DFT results

Formula; Symmetry; System; Theory; Remark; Result; lab value
RhClI2; -; Te substituting for I in a sheet, 1 in 16; HSE12s; doubtful; ionisation energy 6.7 eV; -
(100)-oriented MoTa6W surface; I4/mmm; film thickness 11.4 Å; SOGGA; doubtful: it includes the strain energy of another functional's geometry; surface formation energy 2.9 J/m²; -
PtCu6Zn; P4/mmm; neutral Cu vacancy (site 1 of 2), 32-atom cell; HSEsol; -; D(E) averaged from about 0.4 eV below to about 0.4 eV above EF 0.206 states/eV per atom; -
ε-indium(II) selenide; -; sodium atom occupying a selenium lattice site (site 2 of 2), 1/16 substitution; r2SCAN+D3(BJ); doubtful: the moment doesn't fit the electron count, so bands are partly filled on this k-mesh; "total spin moment ms of the cell 0.842 μB; maximum spin magnetic moment on a single atom 0.069 μB"; -
Cl6CsInPb; P312; -; evGW0@r2SCAN; -; "calculated largest eigenvalue gap in the neighborhood of the Fermi level 6.480 eV; calculated highest occupied to lowest unoccupied eigenvalue gap 6.480 eV"; -
chalcopyrite CdGeP2; I-42d; -; DSH; -; "calculated largest eigenvalue gap in the neighborhood of the Fermi level 1.692 eV; calculated highest occupied to lowest unoccupied eigenvalue gap 1.692 eV"; band gap 1.8 eV
Br4CsF4Rb3; Amm2; -; r2SCAN+D4; -; atomic volume 28 Å3/atom; -
Ca3MgOS3; Amm2; -; r2SCAN; -; atomic volume 21 Å3/atom; -
plumboselite (O5Pb3Se); Cmc2_1; two-dimensional (2D) nanosheet, layer number N = 1; r2SCAN+rVV10; -; calculated Eg (direct) 3.573 eV; -
BaCaTe2; R-3m; -; r2SCAN; -; atomic volume 38 Å3/atom; -
HfZrGe2As2; P4mm; -; HSE06; -; D(E) averaged from about 0.4 eV below to about 0.4 eV above EF 0.257 states/eV per atom; -
IrPt4; I4/m; -; rSCAN; -; calculated band gap Eg 0.0 eV; -